Simulation summary

## MgMn2O4 in Cmcm
HSE06 results
net moment: 1.1 μB per atom
experiment: MgMn2O4 (phase not stated): saturation moment per atom = 0.029 μB (4.2 K, approximate)

## rhombohedral Br2IRb in No. 166
PET-OMat-S (machine-learned potential) results
lowest optical phonon at the zone centre (negative if imaginary): 44.66 cm⁻¹

## NaAu3HfTe4 in P-43m
r2SCAN results
hole mass (harmonic mean over directions): 0.324 m_e

## orthorhombic BrF3K4 in No. 47
SOGGA11 results
mean electron mass: 0.60 electron masses

## rhombohedral Al3O6Sc in No. 148
PBEsol results
remark: without LO-TO splitting
top optical phonon: 787 cm⁻¹

## trigonal AgCu8 in No. 162, +1% uniaxial strain along [1-100]
PBEsol results
volume: 12 Å³ per atom

## Li2HgSnS2Te2 in C2
OFR2 results
remark: doubtful: it includes the strain energy of another functional's geometry
energy of formation: -0.6 eV per atom

## tetragonal Br2Cl4CsOsRb in No. 119
PET-OMat-S (machine-learned potential) results
remark: without LO-TO splitting
top optical phonon: 315 cm⁻¹

## monoclinic Ge4IrPd3 in No. 6
PBEsol results
density of states within about 0.2 eV of the Fermi level: 0.260 states/eV per atom

## rhombohedral In8Se3 in No. 166, on the lattice of Bi8Se3
r²SCAN+rVV10 results
density of states within about 0.4 eV of the Fermi level: 0.429 states/eV per atom

## trigonal AsBCaO5 in No. 152
PBEsol results
volume: 12 Å³ per atom

## 18R-SZn in No. 160
LDA results
energy of formation: -0.9 eV per atom
experiment: SZn (F-43m): formation enthalpy = -205.98 kJ/mol (298 K, more stable of two crystalline forms)

## chalcopyrite CuGaS2, -1.2% biaxial strain in the (110) plane
PET-OMAD-S (machine-learned potential) results
volume: 18 Å³ per atom
experiment: unstrained CuGaS2 (I-42d): volume = 18.75 Å³/atom (diffraction)

## tetragonal Co4P3Sr in No. 123
PBEsol results
volume: 14 Å³ per atom

## CdHgSSe in Ima2, +2% biaxial strain in the (001) plane
r2SCAN results
theoretical band gap: 0.2 eV

## tetragonal LiNaO4W in No. 82, on the lattice of NaLiCrO4
r2SCAN results
remark: doubtful
hole mass (harmonic mean over directions): 5.398 m_e